Computed values

At the PBE+D3(BJ) level, AuAlI4 (R-3m) (at 0.5 GPa) shows a mean atomic volume of 30.4 Å³ per atom.
At the SevenNet-l3i5 (machine-learned potential) level, hexagonal CrSi₂ (remark: without LO-TO splitting) shows a highest-frequency Γ mode without LO–TO splitting of 391 cm-1. In the lab, CrSi2 (P6222) shows a highest zone-centre phonon of 456 cm⁻¹ (single crystal, 295 K, circularly polarised Raman).